Calculated properties

- hcp copper: GFN1-xTB (tight binding) (remark: without LO-TO splitting) ω_max(Γ) 145 cm^-1
- rhombohedral potassium hexafluoroarsenate, uniaxially strained by -3% along [11-20]: PBE (remark: without LO-TO splitting) ω_max(Γ) 644 cm^-1 [experimental value: unstrained KAsF6 (R-3): highest zone-centre phonon = 703 cm⁻¹ (powder, infrared absorption)]
- VNiZn (Imm2): PET-OMat-S (machine-learned potential) (remark: without LO-TO splitting) ω_max(Γ) 275 cm^-1
- HfZrGeSnO8 (I-4): SevenNet-0+D3(BJ) (machine-learned potential) (remark: without LO-TO splitting) ω_max(Γ) 713 cm^-1
- Sc3InGa2N6 (Cm): MACE-MPA-0 (machine-learned potential) (remark: without LO-TO splitting) ω_max(Γ) 589 cm^-1
- TaSi5C6 (P3m1): GFN1-xTB (tight binding) (remark: without LO-TO splitting) ω_max(Γ) 816 cm^-1
- CaCdZnO3 (P3m1): SevenNet-l3i5 (machine-learned potential) (remark: without LO-TO splitting) ω_max(Γ) 513 cm^-1
- Mg6FeNiO8 (Fm-3m): SevenNet-l3i5 (machine-learned potential) (remark: not the ground state; without LO-TO splitting) ω_max(Γ) 501 cm^-1